DFT results

La17ScZn18Si18 (space group P-6m2)
functional: DFT-r2SCAN
largest atomic magnetic moment: 0.12 Bohr magnetons
magnetic polarization J: 0.03 T
Fermi-level spin polarization magnitude: 2 %

orthorhombic SrSc₃HfInCON (space group Cmcm)
functional: DFT-r2SCAN
remark: the magnetic order is undecided
largest atomic magnetic moment: 0.07 Bohr magnetons
magnetic polarization J: 0.04 T
Fermi-level spin polarization magnitude: 27 %
E(lowest non-FM order) − E(FM): 2 meV per magnetic atom

tetragonal Hf₆BiTe (space group P4/mmm)
functional: DFT-r2SCAN
remark: the magnetic order is undecided
largest atomic magnetic moment: 0.04 Bohr magnetons
magnetic polarization J: 0.02 T
Fermi-level spin polarization magnitude: 3 %
E(lowest non-FM order) − E(FM): 0.0 meV per magnetic atom

rhombohedral BiCu₃₁O₄₈ (space group R3)
functional: r2SCAN+U
remark: the magnetic order is undecided
largest atomic magnetic moment: 0.89 Bohr magnetons
magnetic polarization J: 0.00 T
Fermi-level spin polarization magnitude: 99 %
E(lowest non-FM order) − E(FM): -49 meV per magnetic atom

triclinic CsTh₂I₅ (space group P1̄)
functional: r2SCANh
largest atomic magnetic moment: 0.10 Bohr magnetons
magnetic polarization J: 0.00 T

rhombohedral NiMnGe₂O₆ (space group R3̄)
functional: r2SCAN+U
largest atomic magnetic moment: 4.15 Bohr magnetons
magnetic polarization J: 0.00 T
E(lowest non-FM order) − E(FM): -24 meV per magnetic atom

orthorhombic HfV₂O₄(OH)₂ (space group Pnma)
functional: r2SCAN+U
largest atomic magnetic moment: 1.52 Bohr magnetons
magnetic polarization J: 0.42 T
E(lowest non-FM order) − E(FM): 1.3 meV per magnetic atom

Co24OsPt23 (space group Cmmm)
functional: DFT-r2SCAN
largest atomic magnetic moment: 2.21 Bohr magnetons
magnetic polarization J: 1.08 T
Fermi-level spin polarization magnitude: 51 %
E(lowest non-FM order) − E(FM): 15 meV per magnetic atom

orthorhombic InIrO₄ (space group Cmmm)
functional: DFT-r2SCAN
largest atomic magnetic moment: 0.76 Bohr magnetons
magnetic polarization J: 0.00 T
E(lowest non-FM order) − E(FM): -35 meV per magnetic atom

CoNi (space group P4/nmm)
functional: DFT-r2SCAN
largest atomic magnetic moment: 1.97 Bohr magnetons
magnetic polarization J: 1.40 T
Fermi-level spin polarization magnitude: 67 %
E(lowest non-FM order) − E(FM): 35 meV per magnetic atom
experiment: CoNi (Fm-3m): ordered moment = 1.8 μB (for Co, neutron diffraction), saturation moment per atom = 1.2 μB (extrapolated to 0 K and infinite field, magnetic induction)

tetragonal MnN (space group P4)
functional: DFT-r2SCAN
largest atomic magnetic moment: 3.46 Bohr magnetons
magnetic polarization J: 0.07 T
Fermi-level spin polarization magnitude: 5 %
E(lowest non-FM order) − E(FM): -127 meV per magnetic atom
experiment: MnN (theta-MnN, tetragonally distorted NaCl type, I4/mmm): ordered moment = 3.3 μB (for Mn, 300 K, neutron powder diffraction)

rhombohedral KPa₂ScP₄ (space group R3̄m)
functional: DFT-r2SCAN
largest atomic magnetic moment: 0.43 Bohr magnetons
magnetic polarization J: 0.00 T
E(lowest non-FM order) − E(FM): -27 meV per magnetic atom